Calculated properties

Hg2 Sr1 in Cmmm
functional: hybrid DFT (HSE06)
remark: doubtful: the cell's symmetry or starting geometry may have kept it from a lower structure
volume: 29.4 Å³/atom
measured: Hg2 Sr1 (P6/mmm): volume 27.13 Å³/atom (diffraction)

Al3 Li1 in Cmmm
functional: MACE-MPA-0 (machine-learned potential)
volume: 16.4 Å³/atom

Ca2 S4 Th1 in Cmmm, -1.5% strain applied along the [001] axis
functional: MS-PBEl
volume: 28.2 Å³/atom

Ag1 Cr1 Te4 in P2/m
functional: DFT (PBEsol)
remark: not the ground state
volume: 26.1 Å³/atom

TlRhF6 in R-3
functional: r2SCAN0
volume: 13.5 Å³/atom

Ba2 Mn2 O8 Sr1 in R-3m, biaxial ε∥ = -1.5%, (0001) plane
functional: HSE12
volume: 14.7 Å³/atom

SrCaLa2Pd4As4 in C2/m
functional: hybrid DFT (HSE06)
volume: 22.5 Å³/atom

Co6 Hf1 Sn3 Zr2 in Immm
functional: DFT (r2SCAN)
volume: 15.2 Å³/atom